Compound; Space group; System; Theory; Remark; Result; observed
HfZrSi2O8; No. 8; Pd_Si (site 1 of 2), 1/6 substitution; DFT (PBEsol); -; "lattice constant a 12.21 Å; lattice constant b 3.777 Å; lattice constant c 6.490 Å; mean distance from the doped site to its 6 nearest neighbours 1.968 Å; change in volume per atom 2.532 %"; -
HfTiO4; P21212; (010) surface, 7.6 Å film; PBE+U; -; calculated smallest direct gap 2.902 eV; -
anatase (titanium dioxide); -; (110) surface plane, film 8.0 angstroms in thickness; PBE+U; -; ionization energy 6.89 eV; TiO2 (anatase, I41/amd): ionisation energy 7.3 eV (valence band maximum relative to vacuum)
InAlSe3; No. 9; -; MACE-MPA-0 (machine-learned potential); -; volume 28.5 Å³/atom; -
L12 AlFe3; -; (111) surface plane, film 4.2 angstroms in thickness; DFT (PBEsol); -; "mean distance to the nearest neighbour 2.402 Å; distance between the film's outermost nuclei 2.648 Å; shortest distance between two atoms 2.343 Å"; -
rock-salt zirconium nitride; No. 225; O_N, 1/27 substitution; DFT (PBEsol); -; substitution energy -1.32 eV; -
AuCu2Al; No. 47; -; vdW-DF2; doubtful: it relaxed to a cell whose proportions differ from the given one's by over 8%; formation energy -0.16 eV/atom; -
YInN2; No. 123; (110) surface plane, film 4.8 angstroms in thickness; DFT (PBEsol); -; work function 3.65 eV; -
RbLaS2; No. 166; -; r2SCAN meta-GGA; -; "calculated widest gap near the Fermi level 2.999 eV; calculated gap between filled and empty levels 2.999 eV"; RbLaS2 (R-3m): band gap 3.84 eV (doped, band edge in photoluminescence excitation)
Zr5CN4; No. 166; Hf_Zr (site 3 of 3), Hf doping level: 5%; DFT (PBEsol); -; "lattice constant a 3.237 Å; lattice constant c 39.61 Å; mean distance from the doped site to its 6 nearest neighbours 2.282 Å; change in volume per atom -0.212 %"; -
Li2FCl; P3m1; (11-20) surface, 10.7 Å film; RPBE; -; ionization energy 7.24 eV; -
Na4CuPdF8; P-1; -; r2SCAN meta-GGA; -; "density 3.920 g/cm³; mean distance to the nearest neighbour 2.031 Å; lattice constant a 3.289 Å; lattice constant b 5.743 Å; lattice constant c 9.311 Å; mean distance from Cu to its 4 nearest neighbours 1.915 Å"; -